First-principles data

cubic HgFe₄Ta (F4̄3m) / PBEsol / magnetic moment 1.0 μB/atom
Hf3PtS7Se (P3m1) / HSE06+D3(BJ) / calculated band gap 1.0 eV
D1a Ni₄W, (110)-plane biaxial strain: -3% / PBEsol / density of states within about 0.2 eV of the Fermi level 0.848 states/eV per atom / energy relative to the unstrained cell 27.19 meV/atom / mean in-plane stress, positive in tension -13.28 GPa
tetragonal Au₆CuPd (I4/mmm) / EAM (force field) (remark: without LO-TO splitting) / highest zone-center phonon 164 cm-1
tetragonal Au₄W (I4/m), +2% uniaxial deformation along [100] / r2SCAN / volume 17 Å³/atom
ZnPbH6 (R-3m) / vdW-DF-cx (remark: doubtful: it includes the strain energy of another functional's geometry) / formation energy 0.5 eV/atom
Zr8MnNi (C2/m), -0.75% uniaxial strain along [010] / r2SCAN / longest distance from Mn to its first shell of neighbours 2.828 Å / mean transverse strain 0.236 %
MoWO₆, atomically thin sheet, under an in-plane biaxial strain of -0.8% / LDA (remark: doubtful) / electron affinity 7.1 eV
trigonal Ti₂VSi₂C₅ (P3m1), (112̄0)-plane biaxial strain: +1.5% / AM05 / magnetic moment 0.0 μB/atom
monoclinic CoTi₂Sb (P2₁/m) / optPBE-vdW / volume 17 Å³/atom
tetragonal AlPt₂ (I4/mmm) / PET-MAD-S 1.6 (machine-learned potential) / bulk modulus 181 GPa
hexagonal GaCoU (P6̄2m), (0001)-plane biaxial strain: +2.4% / TM / calculated band gap 0.0 eV [observed: unstrained GaCoU (ZrNiAl type, P-62m): band gap = 0 eV (a metal, no gap)]
Ga5N2PSb2 (R3m), at 5 GPa / r2SCAN / volume 19 Å³/atom
monoclinic La₄N₂O₃ (C2/m), (001)-plane biaxial strain: +1.6% / HSE06 / calculated band gap 2.8 eV
laitakarite (Bi₄Se₃), (101̄0)-plane biaxial strain: -2% / GFN1-xTB (tight binding) / volume 27 Å³/atom [observed: unstrained Bi4Se3 (R-3m): volume = 30.08 Å³/atom (diffraction)]
orthorhombic Ga₂MnSbO₈ (Cmmm), external pressure of 15 GPa / HSE06 / largest spin moment on one atom 2.532 μB